Computed values

Compound	Space group	System	Theory	Remark	Magnetic moment [μB per atom]	measured
PbCoRuO6	P312	under an applied pressure of 2 GPa	PBEsol	-	0.11	-
ScCo4Zn	F-43m	+4.5% uniaxial strain along [111]	rev-vdW-DF2	-	0.73	-
Co3Mn	Pm-3m	-	HSE06	-	2.36	Co0.75Mn0.25 (alloy, Fm-3m): saturation moment per atom 0.5 μB (magnetisation)
TiRe3S6Te2	P3m1	-	r2SCAN+D3(BJ)+SOC	-	0.04	-
TlVF3	Pm-3m	-	rSCAN	-	0.00	-
FeLuNO	P4/mmm	-	r2SCAN+rVV10	-	1.00	-
Co4Cu3Ge2	P-3m1	-	LDA	-	0.19	-
SnMn2S4	Cmmm	[010]–[100] shear strain: +2.25%	rev-vdW-DF2+SOC	-	0.00	-
Heusler Co2MnGa	Fm-3m	+2% biaxial strain in the (111) plane, other dimensions held	WC	-	1.03	unstrained Co2MnGa (cubic Heusler, Fm-3m): saturation moment per atom 1.01 μB
CoNi2Mn	R-3m	-	HSE06	-	1.89	-
W2CrCN2	C2	under an applied pressure of 5 GPa	r2SCAN+rVV10	-	0.28	-
GdSbO4	P2/c	-	r2SCANh	-	1.17	-
L10 PdCo	-	-	LDA	not the ground state	0.00	PdCo (Fm-3m): saturation moment per atom 1.16 μB (extrapolated to 0 K and infinite field, magnetic induction)
Pt2Mn	Immm	-	OFR2	not the ground state	1.25	-
CrLiSe2	R3m	-	LDA	-	0.75	-
RhZnF6	R-3	biaxial ε_∥ = +0.8%, (0001) plane	HISS	-	0.12	-